First-principles data

When HfSiC2 [P63mc] is calculated with HSE06@PBE, the calculated smallest direct gap is 1.800 eV.
When KScPb₂S₆ [Amm2, #38] is calculated with GGA-PBEsol, the mean electron effective mass is 0.46 electron masses.
We ran GLLB-SC on CsCu₂Br₃ [Cmcm, #63] (under uniaxial strain of +1% in the [010] direction, other dimensions fixed) and found that its mean electron effective mass is 0.41 electron masses.
We ran LDA on a 2D form of BiAs₅Se₂Te₇ and found that its electron affinity is 4.84 eV.
When Ge₂STe [Pm, #6] (-1% biaxial strain parallel to (001)) is calculated with GGA-PBEsol, the lattice constant a is 4.133 Å, the lattice constant b is 3.924 Å, the lattice constant c is 5.820 Å, the density is 5.371 g/cm³, the mean distance to the nearest neighbour is 2.558 Å and the shortest distance from Ge to its first shell of neighbours is 2.434 Å.
We ran r²SCAN+rVV10 on a sheet of Ge2SeTe (-2% uniaxial strain in its plane, at right angles to a shortest lattice vector) and found that its mean electron effective mass is 0.13 electron masses.
When a 2D form of ScAlO₃ is calculated with HSE (remark: doubtful), the ionization potential is 9.04 eV.
We ran GGA-PBE on WTeO₆ [P2₁, #4] and found that its mean electron effective mass is 0.56 electron masses.
Experiment gives unstrained TiS (P63/mmc) a volume of 15.18 Å³/atom (diffraction). When NiAs-type TiS (+3% axial strain in the [112̄0] direction) is calculated with LAK, the volume is 15.5 Å³ per atom.
When unstrained BN (hexagonal, P63/mmc) is measured, the band gap is 6.0 eV (direct). We ran HSE06@PBE on h-BN [P6₃/mmc, #194] (+2% axial strain in the [112̄0] direction) and found that its calculated band gap is 4.75 eV.
We ran r²SCAN on CuRh2Se4 [Fd-3m] and found that its volume is 19.6 Å³ per atom.
We ran GGA-PBEsol on LiInCo₄Se₈ [F4̄3m, #216] (remark: without LO-TO splitting) and found that its highest zone-center phonon frequency is 332 cm⁻¹.
We ran revPBE on TiTaMo₄ [P2/m, #10] (-0.75% biaxial strain parallel to (001)) and found that its density of states within about 0.2 eV of the Fermi level is 0.801 states/eV per atom.
When NaAu₃S₂ [C2/m, #12] (external pressure of 6 GPa) is calculated with r²SCAN, the volume is 19.8 Å³ per atom.
When unstrained NiPS3 (monoclinic layered honeycomb, C2/m) is measured, the ordered moment is 1.05 μB (for Ni, quoted from earlier experiment). When NiPS₃ [C2/m, #12] (+1% biaxial strain parallel to (001)) is calculated with r²SCAN, the hole mass (harmonic mean over directions) is 1.039 m_e and the largest spin moment on one atom is 1.369 μB.
We ran r²SCAN on a 2D form of WSSe (biaxial strain ε∥ = -2.4%) and found that its lowest optical phonon at the zone centre (negative if imaginary) is 206.0 cm⁻¹.
We ran GGA-PBE on hcp Ni and found that its lowest optical phonon at the zone centre (negative if imaginary) is 130.9 cm⁻¹.
When Sn₂GeSi₃N₈ [Pm, #6] (under uniaxial strain of -3.6% in the [001] direction, other dimensions fixed) is calculated with GGA-PBE, the hole mass (harmonic mean over directions) is 1.575 m_e, the energy relative to the unstrained cell is 13.87 meV/atom and the uniaxial stress, positive in tension is -8.941 GPa.
When PtMg₂ [Fm3̄m, #225] is calculated with PET-OMat-S (machine-learned potential), the bulk modulus is 74 GPa.
Experiment gives Fe3SnC (Pm-3m) a = 3.86 Å (perovskite). When Fe₃SnC [Pm3̄m, #221] is calculated with GGA-PBEsol, the density is 9.040 g/cm³, the mean distance to the nearest neighbour is 2.056 Å, the lattice constant a is 3.798 Å and the mean distance from the Fe site to its 2 nearest neighbours is 1.899 Å.
When Cu2PtNi [Cmmm] is calculated with EAM (force field) (remark: without LO-TO splitting), the highest zone-center phonon frequency is 285 cm⁻¹.
When Sn2PF [Pmn21] is calculated with r²SCAN (remark: doubtful: it includes the strain energy of another functional's geometry), the formation energy is -0.81 eV per atom.
When LiSbO₂ [P3m1, #156] (external pressure of 1 GPa) is calculated with WC, the calculated band gap is 1.11 eV.
We ran PBE+D3(BJ) on CrBr₂ [P1̄, #2] (-1% biaxial strain parallel to (001)) and found that its largest spin moment on one atom is 3.376 μB, its energy relative to the unstrained cell is 1.170 meV/atom and its mean in-plane stress, positive in tension is -0.595 GPa.